Computed values

galena (PbS); HISS; calculated E<sub>g</sub> 1.0 eV; vs lab value: band gap 0.41 eV (powder, diffuse reflectance)
SnSi2Ge2C [Pc], 2 + 2 superlattice; PBEsol (remark: doubtful: differences from other cells or methods may come from unequal k-meshes, smearings or other settings); electronic density of states near the Fermi level (within about 0.4 eV) 0.151 states/eV per atom
Co<sub>2</sub>Ni [Pnma]; r2SCAN; net magnetic moment μ 1.4 μ_B/atom
Ti<sub>4</sub>CrWAl<sub>2</sub>Ga<sub>2</sub> [P2/m], superlattice period 2 + 2; BLYP; net magnetic moment μ 0.2 μ_B/atom